Computed values

Bi2Sb2S3Te3 [P2/m]; BEEF-vdW; heat of formation -0.2 eV/atom
TeAsI [Cm], Pm ordering, 50% unlike pairs; HSE06+D3; V/N 32 Å³ per atom
Mg2C3 [Pnnm], at 6 GPa; mTASK; electron effective mass 0.45 m₀
Ni2CuSn [Fm-3m]; SG4; DOS within ~0.2 eV of EF 0.541 states/eV per atom; average Fermi velocity 6.194 10⁵ m/s
Sc4PSeS2 [P2/m], -2% biaxial strain in the (100) plane; PET-OMat-S (machine-learned potential); V/N 18 Å³ per atom
HfSe3 [P21/m], -3% biaxial strain in the (001) plane, other dimensions held; DFT-r2SCAN; refractive index n (λ = 193 nm) 2.080; k at 193 nm 2.273
PtZn2O4 [Imma], Imma ordering, 62% unlike pairs; SevenNet-0 (machine-learned potential); V/N 11 Å³ per atom
PtMnS2 [R-3m], spin-polarized, FM; mBEEF; magnetization M 0.5 μB per atom
Mn5Ge2 [C2/c]; PET-OMat-S (machine-learned potential); heat of formation 0.0 eV/atom
Ir (iridium); AM05; V/N 14 Å³ per atom; vs expt.: volume = 14.15 Å³/atom (diffraction)
PtHf2Si2 [C2/m]; DFT (LDA); DOS within ~0.2 eV of EF 0.452 states/eV per atom
La2NiSb [Pnma]; v2-sregTM; DOS within ~0.4 eV of EF 0.809 states/eV per atom
Pt2SnHfS8 [C2/m]; DFT-r2SCAN; V/N 22 Å³ per atom
Zn2Cd3S2Te3 [Imm2]; PBEsol+SOC; V/N 28 Å³ per atom
Ti2Nb3Co5 [P4/mmm]; DFT-PBEsol; heat of formation -0.2 eV/atom
Cr2B3 [Cmcm]; SCAN+rVV10 (remark: doubtful: it includes the strain energy of another functional's geometry); heat of formation -0.3 eV/atom
PdSeBr [C2/m], in the PdSBr lattice; r2SCAN+rVV10; electron effective mass 0.40 m₀
Mg4RbSb3 [P4/mmm]; DFT-r2SCAN; hole eff. mass (directional harmonic avg.) 0.563 m₀
InGa6As5Bi2 [Imm2], +0.75% biaxial strain in the (001) plane; DFT-PBEsol; V/N 26 Å³ per atom
SnAu2Sb [P4/mmm], under uniaxial strain of +1.6% in the [110] direction; PBEsol+D3; calculated electronic band gap 0.0 eV
ZnMo2O4 [Fd-3m]; PBEsol+DMFT; max. long-lived d moment (PM state) 0.467 Bohr magnetons; maximum instantaneous local moment of a d shell 1.786 Bohr magnetons
Sc5SeP4 [R-3m]; r2SCAN+D3(BJ)-ATM; heat of formation -1.8 eV/atom
Ga2Cd [I4/mmm]; SevenNet-l3i5 (machine-learned potential); V/N 21 Å³ per atom
ZnCdMg2S4 [P3m1], ε_biax = +1.2% in the (0001) plane; DFT-HSE06; calculated electronic band gap 3.0 eV
Hf5Si3 [P6_3/mcm], in the Ti5Si3 lattice; mBEEF; optical reflectivity at a wavelength of 589 nm 51.89 %; refractive index n (λ = 589 nm) 3.970; k at 589 nm 2.882; refractive index n (λ = 193 nm) 2.278; k at 193 nm 1.983
Zn7MgTe8 [I-42m]; PET-OMAD-S (machine-learned potential); V/N 29 Å³ per atom
Ni2Pt2Co3Ru3 [P4mm]; MACE-MPA-0 (machine-learned potential); elastic stiffness coefficient c44 139.6 GPa; ν_VRH 0.295; aggregate compressional wave velocity VP 5.514 km/s; isotropic aggregate VS 2.974 km/s; Debye temperature derived from elastic moduli 422.3 K
CrS [P63/mmc]; HSE12s (remark: not the ground state); calculated electronic band gap 0.0 eV
Sn6Cu4AuCo [P-3m1]; MACE-MPA-0 (machine-learned potential); elastic stiffness coefficient c44 33.61 GPa; ν_VRH 0.344; aggregate compressional wave velocity VP 3.619 km/s; isotropic aggregate VS 1.764 km/s; Debye temperature derived from elastic moduli 218.6 K
W5Ti4 [P-3m1], ε_biax = -1% in the (10-10) plane; DFT-HSE06; DOS within ~0.2 eV of EF 0.876 states/eV per atom; strain energy 3.033 meV per atom; half-trace of the in-plane stress tensor (compression negative) -3.272 GPa
Ga2AlN2P [Imm2]; DFT-PBEsol; lowest Γ-point phonon frequency excluding acoustic modes (imaginary reported as negative) 148.9 1/cm; absorption edge at α = 10 μm⁻¹ 2.918 eV; optical reflectivity at a wavelength of 589 nm 26.02 %; refractive index n (λ = 589 nm) 3.071; k at 589 nm 0.178; refractive index n (λ = 193 nm) 2.452
Al8Ni2Pt3AgIr2 [Amm2]; MACE-MPA-0 (machine-learned potential); V/N 14 Å³ per atom